Simulation summary

Compound, Space group, System, Method, Remark, Theoretical Eg [eV], measured
tetragonal Y₂NBi, "P4/nmm, no. 129", ε_biax = -1% in the (110) plane, HSE12+SOC, -, 0.0, -
H3BOF4, P-1, at 6 GPa, LDA, -, 8.3, -
MgHg2ZnS4, R3m, -, HISS+SOC, -, 2.0, -
tetragonal CaCu₂P₂, "I4/mmm, no. 139", -, r2SCAN+rVV10, -, 0.0, -
orthorhombic SnPbGe₄, "Imm2, no. 44", -, LDA, -, 0.0, -
tetragonal ZnAu₂Al, "P4/mmm, no. 123", -, HISS+SOC, -, 0.0, -
triclinic BaBO₃, "P1, no. 1", -, DD-PBE0+SOC, -, 7.2, -
TiW2CN2, P3m1, -, PBEsol, -, 0.0, -
monoclinic Ag₃In₃Te₅Se, "Cm, no. 8", -, PBEsol, -, 0.0, -
monoclinic GaSeI, "C2/m, no. 12", -, rVV10, -, 0.8, -
Pb2TeI2, R-3m, -, rVV10, -, 1.4, -
orthorhombic MgZn₂O₃, "Imm2, no. 44", -, LDA, -, 1.4, "MgZn2O3 (alloy, P63mc): band gap = 3.99 eV (film, optical transmission)"
monoclinic Ca₂Li₃Ga, "Cm, no. 8", -, r2SCAN, -, 0.0, -
ZrAl2, P6/mmm, "-4.5% uniaxial strain along [1-100], other dimensions held", HSEsol, -, 0.0, "unstrained ZrAl2 (P63/mmc): band gap = 0 eV (a metal, no gap)"
BaPbCdO2Cl2, Cm, -, DD-r2SCANH, -, 5.0, -
tetragonal Co₃TlAl₂, "P4/mmm, no. 123", -, HSE12, -, 0.0, -
orthorhombic La₂Y₂O₄TeSe, "Amm2, no. 38", -, HSE06, -, 2.8, -
rhombohedral IrRh₃P₄S₄, "R3, no. 146", -, RS-DDH, -, 2.0, -
tetragonal Ti₂Ru₄IrAl₃, "P4mm, no. 99", -, LDA, -, 0.0, -
BaIr2BAs, I4mm, -, HSE06, -, 0.0, -
orthorhombic CsH₂I, "Pmmn, no. 59", -, evGW@r2SCAN, -, 7.9, -
cubic Ta₃Se, "Pm3̄n, no. 223", -, HSE03, -, 0.0, -
hexagonal CaAgSb, "P6₃mc, no. 186", -, HSE06, -, 0.6, -
monoclinic ZrSeTe, "C2/m, no. 12", "+1.6% [100] uniaxial strain, lateral dimensions fixed", LDA, -, 0.0, -
rhombohedral ordered Cd₀.₅Hg₀.₂₅Zn₀.₂₅Se, "R3m, no. 160", -, HSE06, -, 1.0, -
tetragonal SrAu₂O₄, "I4₁/a, no. 88", -, HSE06, -, 3.2, -
hexagonal TiCoGe, "P6̄2m, no. 189", -, WC, -, 0.0, -
YZrC2, P4/mmm, -, HISS, -, 0.0, -
zinc-blende ZnSe, F-43m, +1.5% uniaxial strain along [111], DSH, -, 2.7, "unstrained ZnSe (cubic, F-43m): band gap = 2.67 eV (300 K)"
orthorhombic InAg₂Sb, "Pmmm, no. 47", -, r2SCAN, doubtful: it relaxed to a cell whose proportions differ from the given one's by over 8%, 0.0, -
trigonal ZnAl₂SnO₆, "P3̄m1, no. 164", ε_biax = +1.6% in the (0001) plane, PBE0, -, 1.1, -
Au2ZnSnS3Te, Cm, -, HSE06, doubtful, 0.3, -